Calculated properties

1. GaInMgTe$_4$ (space group I$\bar{4}$, No. 82): hybrid DFT (HSE06) calculated direct band gap 2.16 eV
2. BiLaSr$_2$O$_6$ (space group P2$_1$/c, No. 14): hybrid DFT (HSE06) calculated direct band gap 4.03 eV, calculated density 6.53 g/cm³, energy relative to the most stable decomposition products -13 meV atom⁻¹
3. MgBeSe2 (space group I-42d): hybrid DFT (HSE06) calculated direct band gap 3.65 eV, calculated electronic band gap E$_g$ with SOC included 3.52 eV
4. LuLiF$_4$ (space group I4$_1$/a, No. 88): hybrid DFT (HSE06) calculated direct band gap 10.12 eV, calculated electronic band gap E$_g$ with SOC included 10.02 eV [measured: band gap 11.0 eV (scheelite), band gap 10.4 eV (scheelite, single crystal)]
5. In$_5$P$_3$Te$_3$ (space group Pmm2, No. 25): hybrid DFT (HSE06) calculated direct band gap 0.30 eV, calculated electronic band gap E$_g$ with SOC included 0.28 eV
6. CdHg$_2$Te$_3$ (space group Cmc2$_1$, No. 36): hybrid DFT (HSE06) calculated direct band gap 0.52 eV, calculated electronic band gap E$_g$ with SOC included 0.22 eV
7. SrO$_2$ (space group I4/mmm, No. 139): HSEsol calculated direct band gap 4.34 eV, calculated density 4.94 g/cm³, energy relative to the most stable decomposition products 16 meV atom⁻¹ [measured: density 4.78 g/cm³ (tetragonal, 298 K)]
8. HgCu$_2$GeTe$_2$Se$_2$ (space group C2, No. 5): hybrid DFT (HSE06) calculated direct band gap 0.42 eV
9. Li$_4$Mn$_2$P$_3$O$_{12}$ (space group P$\bar{1}$, No. 2): r2SCAN+U calculated direct band gap 0.92 eV
10. SnHgAg$_2$Se$_3$S (space group Cm, No. 8): hybrid DFT (HSE06) calculated direct band gap 0.60 eV
11. BaCaTi<sub>2</sub>O<sub>6</sub> (space group Amm2): hybrid DFT (HSE06) calculated direct band gap 4.15 eV, calculated electronic band gap E$_g$ with SOC included 3.78 eV, calculated density 5.03 g/cm³, energy relative to the most stable decomposition products 29 meV atom⁻¹
12. CdMg$_2$O$_3$ (space group P$\bar{3}$m1, No. 164): hybrid DFT (HSE06) calculated direct band gap 3.87 eV, calculated electronic band gap E$_g$ with SOC included 3.70 eV
13. SnIn$_2$Te (space group I$\bar{4}$2d, No. 122): hybrid DFT (HSE06) calculated direct band gap 0.34 eV, calculated electronic band gap E$_g$ with SOC included 0.14 eV
14. AuCaO$_2$ (space group C2/m, No. 12): hybrid DFT (HSE06) calculated direct band gap 2.40 eV, calculated electronic band gap E$_g$ with SOC included 2.19 eV
15. Mo$_8$ClF$_{47}$ (space group I4mm, No. 107): HSE06+D3 calculated direct band gap 4.23 eV, calculated electronic band gap E$_g$ with SOC included 4.15 eV, calculated density 2.75 g/cm³, energy relative to the most stable decomposition products 24 meV atom⁻¹
16. cubic Na$_3$PSe$_4$: hybrid DFT (HSE06) calculated direct band gap 2.01 eV
17. Bi$_2$GeS$_4$ (space group R$\bar{3}$m, No. 166): hybrid DFT (HSE06) calculated direct band gap 1.22 eV
18. Li$_6$Zn$_3$B$_4$O$_{12}$ (space group P$\bar{1}$, No. 2): hybrid DFT (HSE06) calculated direct band gap 5.92 eV
19. Pd$_2$Ca$_3$O$_7$ (space group Cmc2$_1$, No. 36): DFT (r2SCAN) calculated direct band gap 0.79 eV
20. Sr3Zr2O7 (space group I4/mmm): hybrid DFT (HSE06) calculated direct band gap 5.06 eV, calculated density 5.19 g/cm³, energy relative to the most stable decomposition products 33 meV atom⁻¹
21. K$_2$GeTe$_4$ (space group P2$_1$/c, No. 14): hybrid DFT (HSE06) calculated direct band gap 1.89 eV, calculated electronic band gap E$_g$ with SOC included 1.71 eV
22. B3 MgO, NM calculation: DFT (r2SCAN) calculated direct band gap 4.33 eV [measured: MgO (Fm-3m): band gap 7.7 eV (approximate)]
23. Nb$_2$Cu$_3$O$_8$ (space group P$\bar{1}$, No. 2): r2SCANh calculated direct band gap 2.60 eV, calculated electronic band gap E$_g$ with SOC included 2.56 eV, calculated density 5.64 g/cm³, energy relative to the most stable decomposition products 2 meV atom⁻¹ [measured: Nb2Cu3O8 (P-1): band gap 2.5 eV (film, 145 nm, 295 K, UV-vis absorption edge)]
24. CaNaBN$_2$ (space group I$\bar{4}$m2, No. 119): hybrid DFT (HSE06) calculated direct band gap 3.27 eV